Calculated properties

According to DFT (r2SCAN), a Zr_Y center in MgYAg (P31m, trigonal) (site fraction 1/9) has a lattice parameter along the a axis of 7.607 Å, a unit-cell parameter c of 4.146 Å, an average bond length at the dopant site (11 nearest neighbors) of 3.197 Å and a ΔV/V (per-atom volumes) of -1.617 %.

At the DFT-PBEsol level, the (110) surface of zinc-blende GaP (F-43m) (11.7 Å film) shows an IP of 5.34 eV. When the (110) surface of GaP (F-43m) is measured, the ionisation energy is 6.01 eV ((110) face).

According to PET-OMat-S (machine-learned potential), the (110) facet of zincblende GaSb (F-43m, cubic) (film 8.6 angstroms in thickness) has a surface formation energy of 0.44 J m⁻².

According to revTPSS, the (110) facet of Si-I (hydrogen-terminated film, 3.8 Å thick) has an IP of 5.18 eV.

According to hybrid DFT (HSE06), a (10-10) film of ZnSe (≈10 Å thick, Se → S substitution at the outermost Se sites) has a calculated minimum vertical band gap of 3.062 eV.

According to DFT-PBEsol, a neutral As-on-Ga antisite in Ga4As3N (P-43m) (32-atom cell, from the pure elements) (remark: doubtful: it includes the strain energy of another functional's geometry) has a defect formation energy of 1.00 eV.

At the optB88-vdW level, the (010) facet of BiInS3 (P2_1/m, monoclinic) (film 5.8 angstroms in thickness) shows a CBM depth below vacuum of 4.36 eV.

At the r2SCAN+D3(BJ)-ATM level, GeSiO4 (P2, monoclinic) (remark: doubtful: it includes the strain energy of another functional's geometry) shows a heat of formation of -2.40 eV per atom.

According to DFT-PBEsol, the (010) facet of monoclinic CuF2 (P2_1/c, monoclinic) (film 4.6 angstroms in thickness) has a ⟨d_NN⟩ of 1.945 Å, a slab thickness between the outermost nuclei of 4.159 Å and a minimum atomic pair distance r_min of 1.924 Å.

According to MACE-MPA-0 (machine-learned potential), the (10-10) facet of WN (P6_3mc, hexagonal) (film 10.0 angstroms in thickness) has a surface formation energy of 1.82 J m⁻².

According to DFT-PBE, the (110) facet of face-centered tetragonal In (film 21.9 angstroms in thickness) has a surface formation energy of 0.35 J m⁻². Experiment gives In (I4/mmm) a mean surface energy of 0.63 J/m² (generally measured just below the melting point).

According to DFT-PBEsol, the (11-20) facet of TaNbN2 (P-6m2, hexagonal) (film 4.4 angstroms in thickness) has a surface formation energy of 2.82 J m⁻².

At the PET-OMat-S (machine-learned potential) level, a neutral Va_As center in LiCrAsBr (P3m1, trigonal) (36-atom cell, chemical potentials of the pure elements) shows a defect formation energy of 2.05 eV.

According to AM05, As substituting for Ge in diamond-cubic Ge (Fd-3m) (12.5% As) has an electronic density of states near the Fermi level (within about 0.4 eV) of 0.311 states/eV per atom.

At the PW91 level, a sheet of ZrSe2 shows an IP of 5.57 eV.

At the DFT-PBEsol level, the (100) surface of MoP2 (C2/m) (3.7 Å film) shows a surface formation energy of 1.68 J m⁻².

At the PBE+D3(BJ) level, ScSbSeTe2 (R3m) shows a lattice parameter along the a axis of 4.056 Å, a unit-cell parameter c of 29.21 Å, a theoretical density of 5.996 g/cm^3, a ⟨d_NN⟩ of 2.861 Å and an average interlayer spacing of 9.736 Å.

At the DFT-PBE level, the (0001) facet of Sr3GaN3 (P6_3/m, hexagonal) (film 13.4 angstroms in thickness) shows a CBM depth below vacuum of 2.67 eV.

At the DFT-PBE level, a neutral Va_Si center (next to 3 Si and 1 Sn) in SnCSi6 (R3m, rhombohedral) (32-atom cell, chemical potentials of the pure elements) shows a defect formation energy of 1.15 eV.

According to DFT-PBE, the (11-20) facet of Bi3Se2S (P-3m1, trigonal) (film 6.8 angstroms in thickness) has a work function φ of 4.11 eV.

According to DFT (r2SCAN), a neutral O interstitial in rhodochrosite (MnCO3) (R-3c) (40-atom cell) has a displacement d_max of the most displaced host atom of 0.737 Å.

According to DFT-PBEsol, Heusler TiCo2Sn (Fm-3m, cubic) has a lattice parameter along the a axis of 6.004 Å. Experiment gives TiCo2Sn (Fm-3m) a = 6.077 Å.

At the PBE+D3 level, the (100) facet of ZnSnO3 (C2/m, monoclinic) (film 12.6 angstroms in thickness) shows a calculated minimum vertical band gap of 0.505 eV. As measured, bulk ZnSnO3 (R-3) has a band gap of 3.7 eV (powder, optical absorption).

At the LAK level, a neutral Al vacancy (site 1 of 6) in Al6PAs5 (P3m1) (36-atom cell, from the pure elements) (remark: doubtful: it includes the strain energy of another functional's geometry) shows a defect formation energy of 4.49 eV.

At the DFT-PBE level, the (110) surface of Fe3Al (Fm-3m) (4.1 Å film) shows an electronic density of states near the Fermi level (within about 0.2 eV) of 0.817 states/eV per atom, a spin polarisation of the electronic states near the Fermi level of -17.72 % and a maximum local spin moment of 2.439 μB.

According to DFT-PBE, Y2BiO2 (I4/mmm, tetragonal) has an electronic density of states near the Fermi level (within about 0.4 eV) of 0.127 states/eV per atom.

According to DFT-PBEsol, a neutral N_C center in Zr4C3N (Pm-3m, cubic) (32-atom cell, chemical potentials of the pure elements) has a defect formation energy of -2.18 eV.

At the DFT-PBE level, a sheet of TaNbSe2S2I4 shows an IP of 5.17 eV.

At the DFT-PBEsol level, a neutral Co_Al center (8-fold site) in Ru2CoNiAl4 (R-3m, rhombohedral) (32-site supercell) shows an electronic density of states near the Fermi level (within about 0.4 eV) of 0.418 states/eV per atom, a spin polarisation of the electronic states near the Fermi level of -17.91 %, a total magnetic moment per cell of 2.759 μB and a maximum local spin moment of 1.696 μB.

At the PET-OMat-S (machine-learned potential) level, a Cd_Sc center in Cu2ScGaO4 (P-3m1, trigonal) (site fraction 1/4) shows a substitution energy of 6.97 eV.

At the DFT (LDA) level, the (001) facet of Fe2Ni3 (Immm, orthorhombic) (film 19.0 angstroms in thickness) shows a magnetization M of 1.47 μB/atom.

According to DFT-PBE, In2ScN3 (Cmc21) has a theoretical density of 5.646 g/cm^3, a ⟨d_NN⟩ of 2.142 Å, a lattice parameter along the a axis of 3.570 Å, a unit-cell parameter b of 18.43 Å, a unit-cell parameter c of 5.661 Å and a mean nearest-neighbour (NN) distance of scandium for a coordination number of 4 of 2.114 Å.